Computed values

According to r2SCAN+D3(BJ), RbCsCaH₄ in I4mm (remark: without LO-TO splitting) has a highest-frequency Γ mode without LO–TO splitting of 1130 cm^-1. According to PBEsol, Cd₂ThS₄ in Cmmm (remark: without LO-TO splitting) has a highest-frequency Γ mode without LO–TO splitting of 283 cm^-1. According to PET-OMat-S+D3(BJ) (machine-learned potential), InBNAs in Amm2 (remark: without LO-TO splitting) has a highest-frequency Γ mode without LO–TO splitting of 1371 cm^-1. According to optB88-vdW, Cu₂VS₄ in P-42m (+0.8% biaxial strain parallel to (001)) (remark: without LO-TO splitting) has a highest-frequency Γ mode without LO–TO splitting of 454 cm^-1. When TiO2 (P42/mnm) is measured, the highest zone-centre phonon is 826 cm⁻¹ (rutile, Raman-active B2g mode). According to LDA, rutile titania in P4₂/mnm (remark: without LO-TO splitting) has a highest-frequency Γ mode without LO–TO splitting of 825 cm^-1. At the CHGNet 0.3.0 (machine-learned potential) level, V₂Pd in P4/nmm (2 GPa) (remark: without LO-TO splitting) shows a highest-frequency Γ mode without LO–TO splitting of 241 cm^-1. At the PET-MAD-S 1.6 (machine-learned potential) level, ditungsten nitride in P6₃/mmc (+4.5% biaxial strain parallel to (10-10)) (remark: without LO-TO splitting) shows a highest-frequency Γ mode without LO–TO splitting of 511 cm^-1. At the PBEsol level, NbCoMo4 in Cmm2 (+1.6% biaxial strain in the (001) plane) (remark: without LO-TO splitting) shows a highest-frequency Γ mode without LO–TO splitting of 272 cm^-1. Measurements on Ge0.25Si0.75 (diamond-type random alloy, Fd-3m) find a highest zone-centre phonon of 502 cm⁻¹ (film, 300 K, Raman scattering). At the MACE-MPA-0 (machine-learned potential) level, ordered Ge₀.₂₅Si₀.₇₅ in I-42d (+3% strain along [100], no Poisson relaxation) (remark: without LO-TO splitting) shows a highest-frequency Γ mode without LO–TO splitting of 381 cm^-1. According to PBEsol, BaRh2GaAs in I4mm (-1% biaxial strain in the (100) plane) (remark: without LO-TO splitting) has a highest-frequency Γ mode without LO–TO splitting of 270 cm^-1. According to r²SCAN, CsGeO₆I in P312 (constrained to the RbGeO₆I lattice) (remark: without LO-TO splitting) has a highest-frequency Γ mode without LO–TO splitting of 732 cm^-1. According to HSE06, Al₇NP₆ in I-4m2 (remark: without LO-TO splitting) has a highest-frequency Γ mode without LO–TO splitting of 549 cm^-1.